| formula | space group | system | theory | remark | result | experiment |
|---|---|---|---|---|---|---|
| In2AlSb3 | I-4m2 | +0.5% biaxial strain in the (001) plane | DFT (r2SCAN) | without LO-TO splitting | highest Γ-point phonon frequency 307 cm^-1 | - |
| TlSe-type TlInTe2 | - | sheared by +4.5% between the [100] and [001] axes | GLLB-SC | - | hole effective mass mh* harmonically averaged over directions 0.475 m_e | - |
| ordered In0.5Ga0.5Se0.75Te0.25 | - | 2D form, biaxially strained in plane by +1.5% | DFT (r2SCAN) | doubtful | CBM depth below vacuum 4.1 eV | - |
| VN (vanadium nitride) | I4/mmm | same cell size and shape as CrN | HSEsol | - | maximum local spin moment 1.252 μB | - |
| alpha′-FeCo | - | - | SevenNet-0 (machine-learned potential) | without LO-TO splitting | highest Γ-point phonon frequency 187 cm^-1 | - |
| MnB2 (manganese boride) | P6/mmm | - | DFT (r2SCAN) | not the ground state; doubtful | cell volume per atom 8 Å³/atom | volume 7.93 Å³/atom (diffraction) |
| CaPbHf2O6 | Amm2 | at 5 GPa | DFT (LDA) | - | computed Eg 3.1 eV | - |
| NbW2ZrSe8 | P3m1 | - | DFT (r2SCAN) | - | density of states within about 0.4 eV of the Fermi energy 0.294 states/eV per atom | - |